Calculated properties

HSE06+D3(BJ)-ATM gives Y3Sc4GaN8 (Pmmm) ([100] axis strained by +2%, remaining dimensions unchanged) a calculated minimum direct band gap of 1.134 eV.

Experimentally, unstrained SiO2 (P42/mnm) has an optical gap of 8.75 eV (single crystal, 290 K, optical absorption threshold). GGA-PBEsol gives α-quartz silica (P3221) (biaxially strained by +3.6% in the (0001) plane) a calculated minimum direct band gap of 5.861 eV.

HSE06 predicts that a two-dimensional (2D) nanosheet of GeBi2STe3 has a calculated minimum direct band gap of 0.764 eV.

As measured, Zr3N4 (cubic (c-Zr3N4), I-43d) has a band gap of 1.6 eV. PBE0 predicts that zirconium(IV) nitride (I-43d) has a calculated minimum direct band gap of 3.440 eV.

In experiments on BN (hexagonal (layered), P63/mmc), the smallest direct gap is 6.42 eV (film, 300 K, photocurrent excitation spectroscopy). GW (G0W0 from PBE) gives boron nitride (P-6m2) (external pressure of 1 GPa) a calculated minimum direct band gap of 6.021 eV.

GGA-PBE predicts that Sr4ZrTi3O12 (Pmmm) has a calculated minimum direct band gap of 2.133 eV.

HSE06@PBE gives MgHgF4 (Cmmm) (+1.6% equibiaxial strain in (100), other strain components zero) a calculated minimum direct band gap of 4.321 eV.

As measured, unstrained CsGeI3 (R3m) has a band gap of 1.63 eV. GW (G0W0 from PBE) gives cubic cesium germanium triiodide (Pm-3m) (same cell size and shape as RbGeI3) a calculated minimum direct band gap of 0.727 eV.

Experiment gives ZnTe (F-43m) a band gap of 2.25 eV (zinc blende). HSE06 gives zinc telluride a calculated minimum direct band gap of 2.037 eV.

HSE06@PBE predicts that SnSiO4 (Cmmm) (uniaxial strain ε = +0.5% along [001]) has a calculated minimum direct band gap of 3.638 eV.

Experimentally, unstrained TiO2 (anatase, I41/amd) has a smallest direct gap of 3.98 eV (experiment quoted from earlier work). HSEsol predicts that anatase (titanium dioxide) (biaxially strained by -1% in the (100) plane) has a calculated minimum direct band gap of 3.951 eV.

When In3Al2P5 (alloy, P63mc) is measured, the band gap is 2.23 eV (nanostructure, 300 K, photoluminescence). HSE06 gives In3Al2P5 (I-4m2) a calculated minimum direct band gap of 2.067 eV.